Computed values

Crystal	Space group	System	Method	Remark	Result	experiment
LaPt2Si2	#67	indium at the silicon position (InSi) (5-fold site), site fraction 1/12	PBEsol	-	near-Fermi-level density of states (DOS, window half-width ≈ 0.4 eV) 0.480 states/eV per atom	-
TiWC	#156	-	PBE	-	heat of formation -0.50 eV per atom	-
Co2PtTiAl4	Amm2	-	PBE	-	near-Fermi-level density of states (DOS, window half-width ≈ 0.4 eV) 0.678 states/eV per atom	-
Zr2SnPtS8	C2/m	sheet, 1 layer	LDA	doubtful	hole conductivity effective mass (directional harmonic mean) 0.564 mₑ	-
VNbC2	#187	(11-20) slab, 5.9 Å thick	r2SCAN	doubtful	electron work function 4.01 eV	-
Ti2CrWC4	#166	-	r2SCAN	doubtful: it includes the strain energy of another functional's geometry	mixing energy relative to TiCrC2 and TiWC2 in the R-3m structure 8.348 meV atom⁻¹	-
ordered AgCl0.5Br0.5	#166	zinc at the silver position (ZnAg), -1.5% biaxial strain in the (0001) plane (cubic {111}), 25% Zn substitution	PBE	doubtful	total spin magnetic moment of the cell 0.213 μ_B; maximum spin magnetic moment on a single atom 0.078 μ_B	-
LaThIr6B4	#191	-	PBEsol	-	θD from the mean sound velocity 379.6 K	-
Cd4S3Se	P3m1	-	Stillinger-Weber (force field)	-	mean atomic volume 25.5 Å³ per atom	-
MgZn3O4	P3m1	(11-20) surface, 6.5 Å film	vdW-DF-C09	-	IP 5.97 eV	-
SnSSe	Cm	sheet, 2 layers	r2SCAN+D3(BJ)	-	theoretical smallest direct gap 1.169 eV	-
alpha-platinum dioxide	#186	nanosheet, 3-layer slab	LDA	doubtful	IP 7.22 eV	-
ordered Zr0.5Ti0.5Si	#31	(100) slab, 7.4 Å thick	PBEsol	-	electron work function 3.78 eV	-
IrAl	#156	neutral carbon in an interstitial position (C(i)), biaxially strained by -3% in the (0001) plane, cell of 32 atoms	PBE	-	maximum host-atom displacement Δr_max 0.189 Å	-
lithium iron arsenide (LiFeAs)	-	(100)-oriented film, roughly 8 Å in thickness, outermost Li sites occupied by Na	PBE	-	electron work function 3.23 eV	-
tantalum disulfide (TaS2)	#166	nanosheet, 1-layer	RPBE	-	electron work function 4.93 eV	TaS2 (P63/mmc): work function = 5.6 eV
TaNbAsP	Imm2	-	PBEsol	-	cell length a 3.361 Å; lattice parameter b 3.389 Å; c-axis length 11.46 Å; crystal density 9.659 g/cm³; mean nearest-neighbour (NN) spacing 2.541 Å; min. internuclear distance 2.513 Å	-
ilmenite-type zinc metagermanate	-	neutral germanium-site vacancy (VGe), 40-site supercell, all Δμ = 0 relative to the elemental phases	r2SCAN	doubtful: it includes the strain energy of another functional's geometry	defect formation enthalpy ΔHf 10.92 eV	-
ordered Sr0.5Ba0.5H2	#123	-	PBE	-	cell length a 4.297 Å; c-axis length 6.142 Å; crystal density 3.352 g/cm³; mean nearest-neighbour (NN) spacing 2.608 Å; min. internuclear distance 2.591 Å	-
Au2PTe3I2	Pm	-	PET-OMAD-S (machine-learned potential)	doubtful: the cell and its end members may not have kept one structure	mixing energy relative to AuTe2I and AuP2I in the Pmma structure 4.552 meV atom⁻¹	-
Ga2SeS	P3m1	sheet, 3 layers	PBE+D3(BJ)	doubtful	IP 5.90 eV	-
SrZrAg2Ga2	Imm2	-	PBE	-	heat of formation -0.27 eV per atom	-
RuNiSi4	#123	(101) slab, 9.6 Å thick	PBE	-	near-Fermi-level density of states (DOS, window half-width ≈ 0.2 eV) 0.540 states/eV per atom	-
NbC	-	(001) film, about 11 Å thick, with Hf for the outermost Nb	r2SCAN	-	near-Fermi-level density of states (DOS, window half-width ≈ 0.2 eV) 0.270 states/eV per atom	-
Li3N-type sodium nitride	-	(11-20) slab, 8.9 Å thick	AM05	-	near-Fermi-level density of states (DOS, window half-width ≈ 0.2 eV) 0.291 states/eV per atom	-
RuSe2	Pa-3	(001) surface, 8.9 Å film	HSE06@PBE	-	theoretical smallest direct gap 1.405 eV	-
orthorhombic nickel monosilicide	#62	(100) slab, 12.8 Å thick	PBEsol	-	electron work function 4.88 eV	NiSi (Pnma): work function = 4.82 eV
VNbO4	#44	(100) slab, 8.0 Å thick	PBE	-	mean nearest-neighbour (NN) spacing 1.854 Å; slab thickness between the outermost nuclei 6.371 Å; min. internuclear distance 1.803 Å	-
Zn2GaAl3O8	#166	-	PBE+D3(BJ)	-	mean atomic volume 9.9 Å³ per atom	-
IGZO (InGaZnO4)	#160	neutral oxygen-site vacancy (VO) (next to 3 In and 1 Zn), 28-site supercell, all Δμ = 0 relative to the elemental phases	PBE	doubtful: it includes the strain energy of another functional's geometry	defect formation enthalpy ΔHf 3.93 eV	-
Sn2S2SeTe	#156	neutral tellurium-site vacancy (VTe), 24-site supercell, all Δμ = 0 relative to the elemental phases	vdW-DF-C09	doubtful: it includes the strain energy of another functional's geometry	defect formation enthalpy ΔHf 0.52 eV	-
Ti2NbN3	#71	(001) slab, 18.2 Å thick	PET-OMat-S (machine-learned potential)	-	surface energy 2.36 J m⁻²	-